Computed values

[DFT (PBE)] CuGaAsBr (space group R3m): cell length a = 4.064 Å, lattice parameter c = 20.41 Å, density = 4.916 g cm⁻³, mean nearest-neighbor separation = 2.425 Å, shortest interatomic distance = 2.331 Å
[PET-MAD-S 1.6 (machine-learned potential)] BaSi2 (barium silicide) (space group P6/mmm): atomic volume = 25.0 Å^3/atom [lab value: volume = 26.87 Å³/atom (diffraction)]
[DFT (r2SCAN)] PdCd3 (space group Pm-3m), neutral Cd vacancy, 32-atom cell: density of states within about 0.4 eV of the Fermi energy = 0.317 states/eV per atom
[PBE+D3(BJ)] HfSSe (space group R3m), isolated sheet, 1 layer: energy of cleavage = 0.41 J m⁻²
[MACE-MPA-0 (machine-learned potential)] SiO2 (space group P1): atomic volume = 17.5 Å^3/atom [lab value: volume = 14.74 Å³/atom (diffraction)]
[PBE+D3(BJ)] GeS2 (space group P4_2/nmc): calculated energy band gap = 1.04 eV [lab value: GeS2 (phase not stated): band gap = 3.4 eV]
[PBEsol+D3(BJ)] α-LiAlO2, Si_{Al} center, under -0.75% of biaxial strain in the (0001) plane ({111} on the underlying cubic axes), 1 in 7 (remark: doubtful: a missing or small moment may come from starting with too little spin, or none): calculated occupied-unoccupied gap = 0.000 eV
[PBE+D3(BJ)] VSnSe4 (vanadium tin selenide) (space group C2/m), isolated sheet, 2 layers: calculated energy band gap = 0.00 eV
[PET-MAD-S 1.6 (machine-learned potential)] Pd2In3 (space group P-3m1), Sn substituting for In (11-fold site), 1 in 18: substitution energy E_sub = 0.32 eV
[PET-OMat-S (machine-learned potential)] In2GaAlP4 (indium gallium aluminum phosphide) (space group P3m1), Al_{P}^0 center (next to 1 Al and 3 In), 32-atom cell, from the pure elements: formation energy E_f = 2.76 eV
[DFT (PBE)] In (space group Im-3m), (001) surface, 5.6 Å film (remark: doubtful: it includes the strain energy of another functional's geometry): surface energy γ = 0.37 J m⁻² [lab value: In (I4/mmm): mean surface energy = 0.63 J/m² (generally measured just below melting point)]
[DFT (PBEsol)] Y4Sb2S3 (space group P-6m2): cell length a = 8.350 Å, lattice parameter c = 3.951 Å, density = 4.840 g cm⁻³, mean nearest-neighbor separation = 2.781 Å, average distance d_avg from Sb to the 6 nearest atoms = 3.117 Å